r2SCAN gives ordered Hf0.5Ti0.5IrCoZn [#115] a lattice constant a of 4.264 Å and a lattice constant c of 6.065 Å.

PBEsol gives TlCoBiCl6 [P312] a formation energy of -0.87 eV/atom.

PBEsol predicts that CaMg5La2 [#139] has a volume of 27.7 Å³/atom.

SOGGA11 predicts that trizinc divanadate (Zn3V2O8) [#166] has a calculated band gap of 2.86 eV. In the lab, Zn3V2O8 (Cmce) shows a band gap of 2.96 eV (powder, UV-vis absorption edge with integrating sphere).

r2SCAN+rVV10 predicts that a 2D sheet of tungsten dioxydifluoride (WO2F2) [#9] (thickness 1 layer) has a mean distance to the nearest neighbour of 1.808 Å, a height between the outermost atoms of 3.659 Å, a lattice constant a of 3.872 Å and a lattice constant b of 7.667 Å.

PBEsol predicts that the H(i)^0 defect in ordered CaGa0.5Al0.5 [#63] (32-atom supercell, referenced to the pure elements) has a formation energy of -0.43 eV.

r2SCAN+rVV10 predicts that the Cu(Zn) defect in Ca3Ni7Zn2 [#12] (1/6 substitution) has a density of states within about 0.4 eV of the Fermi level of 0.728 states/eV per atom.

r2SCAN gives a (110)-oriented surface of Mo4Rh5Zn [#123] (d_slab = 3.9 Å) a mean distance to the nearest neighbour of 2.536 Å, a distance between the film's outermost nuclei of 2.358 Å and a shortest distance between two atoms of 2.478 Å.